manganous sulfide (MnS) (space group R-3m, #166) was studied in DFT-PBEsol, where its maximum site-projected spin moment equals 4.039 μ_B. When MnS (α, Fm-3m) is measured, the ordered moment is 5 μB (for Mn, 4.2 K).

Eu2Zn3Sn (space group Pmc21, #26) was studied in PBE+U, where its maximum site-projected spin moment equals 6.750 μ_B.

Within PBEsol+U, NaCrO2 (space group C2/m) (+3% uniaxial strain along [001]) is found to have a maximum site-projected spin moment of 2.662 μ_B.

TaVO4 (space group P-421m) was studied in LAK, where its maximum site-projected spin moment equals 1.802 μ_B.

Within DFT-PBE, Co2NiPAs2 (space group Cmc21, #36) is found to have a maximum site-projected spin moment of 0.000 μ_B.

InMn7O12 (space group C2/m, #12) was studied in PBE+U, where its maximum site-projected spin moment equals 4.070 μ_B.

Within DFT (LDA), Co2PF (space group R3m, #160) is found to have a maximum site-projected spin moment of 1.733 μ_B.

NaFeSn2O6 (space group C2/c, #15) (-0.8% biaxial strain in the (001) plane) was studied in optB88-vdW (remark: not the ground state), where its maximum site-projected spin moment equals 4.023 μ_B.

DyBi2O4Cl (space group P4/mmm, #123) was studied in rSCAN, where its maximum site-projected spin moment equals 4.843 μ_B.

Within DFT (LDA), KCr3O8 (space group C2/m, #12) (-1% uniaxial strain along [001]) is found to have a maximum site-projected spin moment of 1.704 μ_B.

Within DFT (r2SCAN), Pb2HfRuO6 (space group P4/mmm, #123) (remark: doubtful) is found to have a maximum site-projected spin moment of 1.117 μ_B.

Within DFT-PBE, Co15Ni8B6 (space group Fm-3m, #225) is found to have a maximum site-projected spin moment of 1.980 μ_B.

Within PBE+U, CaV2O6 (space group Fm-3m) (on the lattice of CaTa2O6) is found to have a maximum site-projected spin moment of 0.255 μ_B.

Within PBE+U, Na4Co2O5 (space group P21/c) is found to have a maximum site-projected spin moment of 2.860 μ_B.

MgMn3Te4 (space group P-4m2) was studied in DFT-PBE, where its maximum site-projected spin moment equals 3.956 μ_B.

rutile manganese(IV) oxide was studied in PW91 (remark: not the ground state), where its maximum site-projected spin moment equals 2.691 μ_B. Experimentally, it has an ordered moment of 2.34 μB (rutile, for Mn, neutron scattering).